DFT results

In experiments on SiO2 (P42/mnm), the volume is 7.75 Å³/atom (diffraction). SevenNet-0 (machine-learned potential) gives stishovite (SiO2) [P4_2/mnm] a volume per atom of 8.0 A^3/atom.